Simulation summary

VGa (space group Cmcm) / vdW-DF3-opt2 (remark: without LO-TO splitting) / top optical phonon: 312 cm-1
MgFeNi₂C (space group P4/mmm), -0.5% axial strain in the [100] direction / DFT (PBEsol) (remark: without LO-TO splitting) / top optical phonon: 615 cm-1
2H-NbS₂, +3% axial strain in the [112̄0] direction / DFT-LDA (remark: without LO-TO splitting) / top optical phonon: 406 cm-1; vs experiment: unstrained NbS2 (3-layer polytype, R3m): highest zone-centre phonon 450 cm⁻¹ (Raman spectroscopy)
Li₂CaI₄ (space group Cmmm) / DFT (PBEsol) (remark: without LO-TO splitting) / top optical phonon: 269 cm-1
ZrRuTe (space group F4̄3m) / HSE06 hybrid DFT (remark: without LO-TO splitting) / top optical phonon: 219 cm-1
InSe (space group C2/m), -1.5% axial strain in the [001] direction / HSE06+D3 (remark: without LO-TO splitting) / top optical phonon: 227 cm-1; vs experiment: unstrained InSe (gamma (layered), R3m): highest zone-centre phonon 227 cm⁻¹ (Raman)
MgCa₂F₆ (space group P3̄1m) / r2SCAN meta-GGA (remark: without LO-TO splitting) / top optical phonon: 438 cm-1
In₆Si₅ (space group R3̄c) / HSE06 hybrid DFT (remark: without LO-TO splitting) / top optical phonon: 416 cm-1